Simulation summary

Task: estimate the PBEsol result for Ca4Pt3 [R-3m].
Answer: average volume per atom 23.1 Å³ per atom

Task: estimate the r2SCAN result for a neutral In-on-Ag antisite defect (11-fold site) in La-Ag-In compound LaAg3In2 [P63/mmc] (36-atom cell, μi = μi(pure element)).
Answer: formation enthalpy 0.09 eV

Q: What does optB88-vdW give for the (110) facet of Sr-Hf-Pd compound SrHfPd2 [P4/mmm] (7.2 Å thin film) (remark: doubtful: it includes the strain energy of another functional's geometry)?
A: The surface energy σ is 1.07 J/m2.

Task: estimate the r2SCAN result for the neutral Sn vacancy (7-fold site) in Zr-Ni-Sn compound Zr2Ni3Sn2 [R3m] (28-site supercell).
Answer: mean outward NN displacement Δr around the defect -0.515 Å and max. displacement of host atoms 1.244 Å

Q: What does HSE06 give for the (110) facet of zirconium tantalum carbide ZrTa4C5 [I4/mmm] (9.0 Å thin film)?
A: The N(E) within ~0.2 eV of EF is 0.206 states/eV per atom.

Task: estimate the PBEsol result for Bi replacing Ti in ilmenite-type TiNiO3 (25% Bi doping) (remark: not the ground state).
Answer: total spin magnetic moment of the cell 7 μ_B and largest atomic spin magnetic moment 1.507 μ_B

Task: estimate the r2SCAN result for the Ti-Ir-Co compound Ti6IrCo [I4/mmm].
Answer: length of lattice vector a 4.287 Å, cell parameter along the c axis 13.56 Å, ρ_calc 7.173 g/cc, nearest-neighbor distance averaged over all atoms 2.686 Å and shortest interatomic distance 2.639 Å

Q: What does PBEsol give for Nb substituting for Zr in YZrMo4 [F-43m] (1 in 4)?
A: The N(E) within ~0.4 eV of EF is 0.806 states/eV per atom.

Task: estimate the HSE06 result for the (11-20) facet of barium platinum telluride BaPtTe [P63/mmc] (6.9 Å thin film).
Answer: theoretical bandgap 1.09 eV

Q: What does r2SCAN give for a thin film exposing the (100) face of Mg-Hf-Ni compound MgHf2Ni2 (around 7 Å in thickness, indices relative to the ordered structure's axes, outermost Hf exchanged for Zr)?
A: The N(E) within ~0.2 eV of EF is 0.825 states/eV per atom.

Task: estimate the r2SCAN result for MnAu2 [Pnma].
Answer: length of lattice vector a 5.742 Å, lattice parameter b 4.088 Å and cell parameter along the c axis 8.626 Å

Task: estimate the PBEsol result for the neutral Gd vacancy (5-fold site) in gadolinium chloride Gd2Cl3 [C2/m] (30-site supercell).
Answer: mean outward NN displacement Δr around the defect 0.059 Å and max. displacement of host atoms 0.214 Å

Task: estimate the sX-LDA result for In7AlHg2Sb8Te2 [Pm] (remark: doubtful: the gap is so narrow that the bands may be crossed or inverted).
Answer: theoretical bandgap 0.04 eV

Q: What does PBEsol give for a neutral vanadium-on-Ti antisite defect (6-fold site) in titanium vanadium telluride Ti3VTe6 [R-3] (30-atom cell, μi = μi(pure element))?
A: The formation enthalpy is 1.12 eV.

Task: estimate the HSE06 result for β-Cu2V2O7 [C2/c] (remark: not the ground state).
Answer: theoretical bandgap 3.10 eV
When Cu2V2O7 (C2/c) is measured, the band gap is 2.22 eV (powder, diffuse reflectance).

Task: estimate the r2SCAN result for RbGeVCl6 [P312].
Answer: length of lattice vector a 6.522 Å and cell parameter along the c axis 7.294 Å

Task: estimate the MACE-MPA-0+D3(BJ) (machine-learned potential) result for the strontium calcium gallium phosphide Sr2CaGa2P4 [P1].
Answer: speed of sound (shear waves, polycrystal) 2.832 km/s and Debye characteristic temperature from elastic data 328.5 K

Q: What does LDA give for the lithium barium platinum oxide LiBa2PtO6 [Fm-3m]?
A: The N(E) within ~0.4 eV of EF is 0.724 states/eV per atom.

Task: estimate the HSE06 result for the (11-20) facet of barium lanthanum nickel arsenide BaLaNi2As2 [P-3m1] (6.2 Å thin film) (remark: doubtful: it includes the strain energy of another functional's geometry).
Answer: surface energy σ 1.08 J/m2

Task: estimate the r2SCAN result for CsCl-type NpAs.
Answer: theoretical bandgap 0.00 eV

Task: estimate the PBEsol+DMFT result for V2Ti4C3N3 [P3m1].
Answer: maximum dynamically screened moment of a d shell in the paramagnetic state 0.263 μ_B and maximum equal-time d-shell moment 1.775 μ_B

Q: What does PBEsol give for the lead fluoride PbF3 [I4/mmm] (remark: doubtful)?
A: The hole eff. mass (directional harmonic avg.) is 0.872 m_0.

Q: What does r2SCAN give for the hafnium zirconium tantalum germanide HfZrTa2Ge2 [I4mm]?
A: The length of lattice vector a is 3.863 Å and the cell parameter along the c axis is 14.82 Å.

Task: estimate the r2SCAN+rVV10 result for the Ni-Au-Sn compound Ni2AuSn4 [R-3m].
Answer: theoretical bandgap 0.00 eV

Q: What does vdW-DF-cx give for the (10-11) facet of titanium carbide Ti4C [R-3m] (5.1 Å thin film) (remark: doubtful: it includes the strain energy of another functional's geometry)?
A: The surface energy σ is 2.42 J/m2.

Q: What does LDA give for the neutral Mo vacancy in MoWGe2Si2 [P4/mmm] (24-site supercell)?
A: The N(E) within ~0.4 eV of EF is 0.250 states/eV per atom.

Task: estimate the HSEsol result for the (001) facet of titanium oxide TiO2 [Pnma] (4.5 Å thin film).
Answer: E_vac − E_VBM 7.43 eV
Measurements on TiO2 (P42/mnm) find an ionisation energy of 7.57 eV (single crystal, (001) face, UPS work function plus XPS valence-band edge).

Task: estimate the MACE-MPA-0+D3(BJ) (machine-learned potential) result for LiBa2Sr2Bi3O12 [Fmmm] (remark: doubtful: the cell and its end members may not have kept one structure).
Answer: energy relative to the composition-weighted average of LiBa4Bi3O12 and LiSr4Bi3O12 in their Im-3m forms -0.885 meV/atom

Task: estimate the PET-OMat-S+D3(BJ) (machine-learned potential) result for FeCrNa6Si2C2O14 [Pm] (remark: not the ground state).
Answer: Hill shear modulus 31.85 GPa, Young's modulus (Voigt–Reuss–Hill average) 83.95 GPa, highest zone-center phonon frequency of the computed cell 1552 cm-1, energy relative to the composition-weighted average of Na3CrSiCO7 and Na3FeSiCO7 in their P21/m forms 0.353 meV/atom, Voigt-Reuss-Hill Poisson ratio ν_VRH 0.318 and polycrystalline longitudinal elastic wave velocity vl 6.298 km/s

Task: estimate the r2SCAN+rVV10 result for the (100) surface of TiVO4 [Pmma] (7.6 Å film) (remark: doubtful: it includes the strain energy of another functional's geometry).
Answer: surface energy σ 0.84 J/m2

Task: estimate the rVV10 result for a nanosheet of In2Sb2Se3Te3 [P1] (1-layer).
Answer: nearest-neighbor distance averaged over all atoms 2.890 Å, thickness d from the bottommost to the topmost atom 7.204 Å, length of lattice vector a 4.168 Å and lattice parameter b 7.268 Å

Task: estimate the r2SCAN result for the (11-20) facet of InHgPSe [R3m] (6.3 Å thin film).
Answer: surface energy σ 0.47 J/m2